At the HSE06@PBE level, ordered Sn0.125Si0.375Ge0.5 [No. 115] shows a theoretical lowest direct bandgap of 0.898 eV.
According to PBE, high cristobalite (SiO2) (under uniaxial strain of +1.2% in the [001] direction) has a strain-induced change in total energy of 0.608 meV per atom and a stress along the uniaxial loading direction (positive for tension) of 0.930 GPa.
According to HSE06, a sheet of Hf2TiS6 has an ionization energy of 6.6 eV.
According to r2SCAN, MgS [No. 186] (under biaxial strain of +2% in the (0001) plane) (remark: without LO-TO splitting) has a highest phonon wavenumber at q = 0 (without LO–TO splitting) of 415 1/cm. When unstrained MgS (Fm-3m) is measured, the highest zone-centre phonon is 240 cm⁻¹ (infrared spectroscopy).
At the PBEsol level, RhCu3 [No. 65] (under biaxial strain of +0.75% in the (001) plane) (remark: without LO-TO splitting) shows a highest phonon wavenumber at q = 0 (without LO–TO splitting) of 272 1/cm.
According to HSE06@PBE, ordered In0.5Ga0.5P [No. 156] (under biaxial strain of -1.6% in the (0001) plane) has a theoretical bandgap energy of 1.3 eV. In the lab, unstrained In0.5Ga0.5P (phase not stated) shows a band gap of 1.8 eV.
At the r2SCAN level, a 2D sheet of SiP shows an a-axis length of 3.520 Å, a lattice parameter b of 20.47 Å, a ⟨d_NN⟩ of 2.262 Å, a separation of the outermost nuclei along the surface normal of 4.665 Å, a minimum first-shell coordination distance d_min of Si of 2.258 Å and a maximum first-shell Si–neighbour separation r_max of 2.343 Å.
At the PBEsol level, PtNiGeSi [No. 6] (remark: doubtful: it includes the strain energy of another functional's geometry) shows a heat of formation of -0.5 eV/atom.